Simulation summary

* CaMg5(CO3)(PO4)3(OH) [P-1, No. 2]: r2SCAN+rVV10 shifted to the HSE06 gap threshold energy for direct absorption of 1 per micrometer 7.82 eV, calculated absorption threshold measured from the band-gap energy 0.63 eV, threshold energy for direct absorption of 10 per micrometer 8.42 eV, direct absorption coefficient at 589 nm 0.00 per μm, maximum theoretical PV efficiency for a 0.5-micrometer-thick absorber (direct absorption only) 0.0 %
* CrRh2Pt [P4/mmm, No. 123]: r²SCAN E_f -0.24 eV per atom
* TlBiZn2Cl8 [R-3, No. 148]: r2SCAN + spin-orbit coupling spin-orbit-induced spin splitting in the valence band 0.00 meV, k-linear spin-splitting coefficient of the valence band 0.00 eV Å, energy separation of the spin-split conduction bands 0.00 meV, linear spin-splitting coefficient of the conduction band 0.00 eV Å
* La8Sn5S [I-4, No. 82]: r²SCAN lanthanum 5d density of states at the Fermi energy per eV per lanthanum atom 0.92, lanthanum 4f density of states at the Fermi energy per eV per lanthanum atom 0.075, tin 5s density of states at the Fermi energy per eV per tin atom 0.007, tin 5p density of states at the Fermi energy per eV per tin atom 0.13, sulfur 3p density of states at the Fermi energy per eV per sulfur atom 0.041
* Ca2Mn(BO3)2 [C2/m, No. 12]: r2SCAN+U average volume per atom 10.8 Å^3/atom
* Ta3Ni2Si [Fd-3m, No. 227]: r²SCAN bulk modulus 220 GPa
* La6PdGa2 [P-62m, No. 189]: r²SCAN bulk modulus 49 GPa
* La3RhGe [Pnma]: r²SCAN volume magnetization μ0M 0.063 T, spin polarization at EF 19 %
* BaAuSF [Cmme]: r²SCAN a-axis electron effective mass 0.26 m_0, conduction-band effective mass along b 1.1 m_0, c-axis electron effective mass 1.7 m_0
* MgNbIrCu [F-43m]: r²SCAN calculated band gap including spin-orbit coupling 0.00 eV
* LaPd6Ge4 [P-6m2, No. 187]: r²SCAN (remark: metallic, and in good metals electrons carry most of the heat) B/G ratio 3.50, longitudinal sound velocity 4.59 km s⁻¹, transverse speed of sound 2.09 km s⁻¹, average elastic wave velocity vm 2.35 km s⁻¹, TD 274 K, κL,min 0.74 W/(m·K)
* CuFe2InSe4 [I-42m]: r²SCAN m* of holes parallel to the (001) plane 0.94 m_0, effective hole mass along the crystallographic c axis 12 m_0
* La3WO7 [P21/m]: r2SCAN+U splitting between the top valence band and the next same-spin band 1.99 eV
* Hf7ZrO16 [P1]: r2SCAN shifted to the HSE06 gap threshold energy for direct absorption of 1 per micrometer 6.21 eV, calculated absorption threshold measured from the band-gap energy 0.30 eV, threshold energy for direct absorption of 10 per micrometer 6.50 eV, direct absorption coefficient at 589 nm 0.00 per μm, maximum theoretical PV efficiency for a 0.5-micrometer-thick absorber (direct absorption only) 0.0 %
* RbK3Th2Te6 [C2/m, No. 12]: r2SCAN+rVV10 Bader volume averaged over Rb sites 28.1 Å³, Bader volume averaged over K sites 23.5 Å³, Bader volume averaged over Th sites 24.7 Å³, Bader volume averaged over Te sites 54.3 Å³
* Ca2Ir4CuGe3 [P-4m2, No. 115]: r²SCAN Re(ε) at 633 nm -1.2, absorptive part ε2 of the complex permittivity for 633 nm light 22
* CeMoBO6 [P21/c]: r2SCAN+U volume magnetization μ0M 0.10 T
* CaLa2Pd [Cmcm, No. 63]: r²SCAN closest La–Pd contact distance 2.98 Å, closest Ca–Pd contact distance 3.14 Å
* Mg2IrAl3 [P63/mmc, No. 194]: r²SCAN wavelength at the reflectance minimum 630 nm, reflectance at the dip 47 %
* Y2ScMg3 [P4/mmm, No. 123]: r²SCAN reflectance (λ = 450 nm) 57 %, reflectance (λ = 550 nm) 54 %, reflectance (λ = 633 nm) 54 %, reflectance (λ = 650 nm) 54 %
* Li2YPO [P4/mmm]: r²SCAN mean Bader effective charge QB of Li 0.88 e, mean Bader effective charge QB of Y 1.91 e, mean Bader effective charge QB of P -2.04 e, mean Bader effective charge QB of O -1.64 e
* CsRb2Ga3F12 [R-3m, No. 166]: r²SCAN valence-band separation Ev1 − Ev2 0.00 eV
* TiTaB4 [Immm, No. 71]: r²SCAN modulus of rigidity 252 GPa, Young's modulus of elasticity 587 GPa, Poisson ratio 0.16, crystal density 8.54 g/cc, bulk modulus 289 GPa, universal elastic anisotropy index 0.15
* ZrB12 [Fm-3m, No. 225]: r²SCAN bulk modulus 239 GPa [measured: bulk modulus = 234 GPa (from elastic constants measured at low temperature)]
* BaSrAgZn [Amm2, No. 38]: r²SCAN bulk modulus 23 GPa
* Mn6BP [C2]: r²SCAN mean Bader effective charge QB of Mn 0.40 e, mean Bader effective charge QB of B -1.13 e, mean Bader effective charge QB of P -1.27 e
* La2InSb [Cmcm, No. 63]: r2SCAN+rVV10 L* (CIELAB colour) 70, CIELAB a* (+ red, − green) 2, b* 0.00, CIELAB chroma C* 2
* TlAgCoBr4 [I-4]: HSE06 largest sphere-integrated Co moment magnitude 2.64 μB
* Sc4Mg [I4/m, No. 87]: r²SCAN interband ε2 at 0.5 eV 68, interband ε2 at 0.75 eV 44, interband ε2 at 1 eV 30, interband ε2 at 1.25 eV 24, interband ε2 at 1.5 eV 18, interband ε2 at 2 eV 12
* PtSiBi [C2/m, No. 12]: r²SCAN Re(ε) at 633 nm 1.6, absorptive part ε2 of the complex permittivity for 633 nm light 25
* Sr2GaTaO6 [C2/m]: HSE06 calculated electronic band gap 5.69 eV
* NaLiSn2S4 [Fmm2, No. 42]: r²SCAN reflectance (λ = 450 nm) 21 %, reflectance (λ = 550 nm) 28 %, reflectance (λ = 633 nm) 33 %, reflectance (λ = 650 nm) 34 %